{"formula": "cubic KClO3 (potassium chlorate(V))", "sg": "I-43m, #217", "xc": "r²SCAN", "ε_elec from r2SCAN": 2.17}
{"formula": "rhombohedral CoFe4Nb2Zr", "sg": "R3m, #160", "xc": "r²SCAN", "bulk modulus K [GPa]": 160}
{"formula": "orthorhombic ZrMgYN3", "sg": "Cmcm, #63", "xc": "r²SCAN", "magnetic moment [Bohr magnetons per atom]": 0.00}
{"formula": "tetragonal AuKSe2", "sg": "P4/mbm, #127", "xc": "r²SCAN+rVV10", "formation energy from the elements [eV atom⁻¹]": -0.68}
{"formula": "tetragonal B3C3N2", "sg": "P-4m2, #115", "xc": "r²SCAN", "G-modulus [GPa]": 393, "modulus of elasticity in tension [GPa]": 876}
{"formula": "rhombohedral Hg2Pt3Se2", "sg": "R-3m, #166", "xc": "r²SCAN", "G-modulus [GPa]": 22, "modulus of elasticity in tension [GPa]": 61}
{"formula": "Co15Ni2Pd", "sg": "P-31m", "case": "(11-20) surface", "xc": "r²SCAN", "specific surface energy [J m⁻²]": 2.55}
{"formula": "rhombohedral InNaSe2", "sg": "R-3m, #166", "xc": "DD-r²SCANH with spin-orbit coupling", "bandgap difference (lowest direct − fundamental, DD-r2SCANH) [eV]": 0.28}
{"formula": "orthorhombic TiGe2 (titanium digermanide)", "sg": "Cmcm, #63", "xc": "r²SCAN", "V/N [Å3/atom]": 16.1, "observed": "TiGe2 (Fddd): volume 15.97 Å³/atom (diffraction)"}
{"formula": "TiB4O8", "sg": "Pnma", "xc": "HSE06", "V/N [Å3/atom]": 8.2}
{"formula": "tetragonal BeN2O6", "sg": "I-42d, #122", "xc": "r²SCAN+rVV10", "magnetic moment [Bohr magnetons per atom]": 0.00}
{"formula": "Ir2MnSn", "sg": "Cmmm", "xc": "r²SCAN", "calculated density [g/cm3]": 14.93, "energy relative to competing phases [meV/atom]": 109, "atomization energy per atom [eV atom⁻¹]": 5.44, "DOS at the Fermi level [per eV per atom]": 0.34}
{"formula": "Pb5HfO8", "sg": "P2/m", "xc": "r²SCAN+rVV10", "bulk modulus K [GPa]": 45}
{"formula": "cubic Be2ScB12", "sg": "Fm-3m, #225", "xc": "r²SCAN", "G-modulus [GPa]": 97, "modulus of elasticity in tension [GPa]": 254}
{"formula": "NiZrSe5", "sg": "I4/mmm", "xc": "r²SCAN+rVV10", "formation energy from the elements [eV atom⁻¹]": -0.61}
{"formula": "monoclinic CdPbCs2Se4", "sg": "C2, #5", "xc": "r²SCAN", "V/N [Å3/atom]": 38.8}
{"formula": "triclinic Sn4CrTi2", "sg": "P-1, #2", "case": "without spin polarization", "xc": "r²SCAN", "formation energy from the elements [eV atom⁻¹]": -0.07}
{"formula": "RbSr2AsI2", "sg": "C2/m", "xc": "r²SCAN", "formation energy from the elements [eV atom⁻¹]": -1.61}
{"formula": "tetragonal Fe5B2Sb", "sg": "I4/mcm, #140", "xc": "r²SCAN", "magnetic moment [Bohr magnetons per atom]": 0.00}
{"formula": "In5C3", "sg": "P21/c", "xc": "r²SCAN", "calculated density [g/cm3]": 6.11, "atomization energy per atom [eV atom⁻¹]": 4.33, "DOS at the Fermi level [per eV per atom]": 0.28}
{"formula": "monoclinic Ba3CS", "sg": "C2/m, #12", "xc": "r²SCAN", "largest local moment [μ_B]": 0.14, "μ_0M_s [T]": 0.01, "abs((N_↑ − N_↓)/(N_↑ + N_↓)) at EF [%]": 48, "FM stabilisation energy against the most favourable competing order [meV per magnetic atom]": 7}
{"formula": "orthorhombic SnAl2As2", "sg": "Amm2, #38", "xc": "r²SCAN+rVV10", "formation energy from the elements [eV atom⁻¹]": -0.39}
{"formula": "(010) α-PbO2-type manganous fluoride surface", "xc": "r²SCAN+U", "specific surface energy [J m⁻²]": 0.61}
{"formula": "Zn2BeO3", "sg": "P42/mnm", "xc": "r²SCAN", "calculated density [g/cm3]": 5.04, "energy relative to competing phases [meV/atom]": 62, "atomization energy per atom [eV atom⁻¹]": 4.57}
{"formula": "rhombohedral IrFe3O6", "sg": "R-3, #148", "xc": "r²SCAN", "bulk modulus K [GPa]": 207}
{"formula": "rhombohedral Be2Sr2Si15", "sg": "R3, #146", "xc": "r²SCAN", "calculated density [g/cm3]": 2.56, "atomization energy per atom [eV atom⁻¹]": 4.32}
{"formula": "triclinic Ag3HSe2O8", "sg": "P-1, #2", "xc": "AFQMC on cohesion (with the RPA's size correction)", "cohesive energy from auxiliary-field quantum Monte Carlo [eV atom⁻¹]": 3.33, "relative correlation contribution to the cohesive energy [%]": 60}
{"formula": "orthorhombic PdOsLu", "sg": "Pnma, #62", "xc": "r²SCAN", "V/N [Å3/atom]": 18.1}
{"formula": "tetragonal Al3Co2", "sg": "I4/mmm, #139", "xc": "r²SCAN", "formation energy from the elements [eV atom⁻¹]": -0.46}
{"formula": "monoclinic Sc4N", "sg": "P2/m, #10", "xc": "r²SCAN", "V/N [Å3/atom]": 19.7}
{"formula": "cubic Mn4Li6TeF12", "sg": "I-43m, #217", "xc": "r²SCAN+U", "bulk modulus K [GPa]": 46}
{"formula": "orthorhombic CsSb (cesium monoantimonide)", "sg": "P212121, #19", "case": "(101) slab", "xc": "r²SCAN+rVV10", "specific surface energy [J m⁻²]": 0.21}